DFT results

compound	space group	case	method	average volume per atom [Å³ per atom]	experiment
RbSrLaTeO6	F-43m	at 4.5 GPa	DFT (PBE)	15.5	-
FePdSi₄	R3̄m	-0.75% isotropic strain within the (0001) plane	PET-OMAD-S (machine-learned potential)	13.9	-
AlGaN2	P3m1	-	DFT (PBE)	11.4	-
Sc₂Sn₂O₇	Fd3̄m	under 12 GPa	PET-OMat-S (machine-learned potential)	11.4	-
Mg₃ZnO₄	Pm3̄m	-	RPBE	10.1	-
Ba3ZrTi2O9	P4mm	-	DFT (PBEsol)	13.3	-
cubic indium(III) phosphide	F4̄3m	-	SevenNet-l3i5 (machine-learned potential)	26.4	volume 25.41 Å³/atom (diffraction)
In₂GaPAs₂	Imm2	-	DFT (PBE)	26.4	-
TaNSe	P21/c	-	MACE-MPA-0 (machine-learned potential)	14.8	-
Bi₃Sb₅	R3m	-	DFT (PBEsol)	31.9	-
Al₃P₂As	Imm2	uniaxially strained by -2.25% along [001]	PET-OMat-S (machine-learned potential)	21.5	-
TmNi₃Al₄O₁₂	Im3̄	-	PBE+U	9.2	-
L10 AuAg	P4/mmm	-	MACE-MPA-0 (machine-learned potential)	18.0	-
CdHgS₂	Cm	-	PET-MAD-S 1.6 (machine-learned potential)	25.8	-
Al₂AsSb	P3m1	-	DFT (PBE)	26.7	-
Mn5HgTe6	P3m1	-	MACE-MPA-0 (machine-learned potential)	34.0	-